Simulation summary

We ran PET-OMat-S (machine-learned potential) on USb (Fm-3m) and found that its volume is 30 Å³ per atom. When USb (Fm-3m) is measured, the volume is 29.85 Å³/atom (diffraction).